Computed values

CoZnGa2 in P42/mnm, No. 136 by r²SCAN+rVV10 → heat of formation -0.17 eV atom⁻¹
AgMn2FeO6 in C2/m, No. 12 by r²SCAN+U → largest atomic magnetic moment 3.96 μ_B, magnetisation μ_0M 0.00 T, magnetic energy difference ΔE = E_other − E_FM (lowest-energy other order) -33.1 meV per magnetic atom
NiAs-type TiSe in P63/mmc by PBE → mean atomic volume 17.2 Å^3/atom; vs expt.: volume 17.06 Å³/atom (diffraction)
Sr3MnRuO7 in I4mm by r²SCAN → calculated band-gap energy 0.00 eV
As2Te in P-3m1, No. 164 by r²SCAN+D4 → heat of formation 0.05 eV atom⁻¹
SnBiAsTe in R3m, No. 160 by r²SCAN+rVV10 → net magnetization 0.00 μB per atom
Mo4CoSiB2 in I4/mcm, No. 140 by r²SCAN → bulk modulus K 274 GPa
V3Mo2O6 in C2/m by r²SCAN+U → heat of formation -1.98 eV atom⁻¹
PbGeTe2 in R3m, No. 160 by PBE → calculated band-gap energy 0.75 eV
Th(AsO4)Cl in C2/m, No. 12 by r²SCAN → mean atomic volume 17.2 Å^3/atom
GaSiSe in R-3m, No. 166 by r²SCAN+rVV10 → mean atomic volume 23.2 Å^3/atom
4H-carborundum by r²SCAN → calculated band-gap energy 2.60 eV; vs expt.: band gap 3.26 eV (4H, 300 K)
Na3AgO2 in Ibam by r²SCAN → calculated band-gap energy 1.56 eV
SrGaSn in P-6m2, No. 187 by r²SCAN → heat of formation -0.62 eV atom⁻¹
MnFe2P6 in P2/m, No. 10 by PBE → heat of formation -0.53 eV atom⁻¹
Tl2VO2(AsO4) in Pmc21, No. 26 by r²SCAN → mean atomic volume 16.7 Å^3/atom
Cs2CrI4 in P-1, No. 2 by r²SCAN+rVV10 → net magnetization 0.00 μB per atom
NaCaPt2As2 in Pmc21, No. 26 by r²SCAN → heat of formation -0.84 eV atom⁻¹
Nb2O2F3 in C2/c, No. 15 by r²SCAN (remark: the magnetic order is undecided) → largest atomic magnetic moment 0.21 μ_B, magnetisation μ_0M 0.00 T, magnetic energy difference ΔE = E_other − E_FM (lowest-energy other order) -1 meV per magnetic atom
Eu2SiO4 in P21 by PBE → mean atomic volume 15.4 Å^3/atom; vs expt.: Eu2SiO4 (Pnma): volume 14.10 Å³/atom (diffraction)
CuGaI4 in I-4 by DD-r²SCANH with spin-orbit coupling → calculated band-gap energy 3.08 eV
Tl3PaSe4 in I-43m, No. 217 by r²SCAN+rVV10 → net magnetization 0.00 μB per atom
ZnMn(CO3)2 in R-3, No. 148, start: r²SCAN by spin-polarised G0W0 from r²SCAN → E(lowest empty d) − E_CBM (G0W0, r2SCAN starting point) 0.60 eV
Sr2AlSbO6 in Fm-3m, No. 225 by PBE → bulk modulus K 155 GPa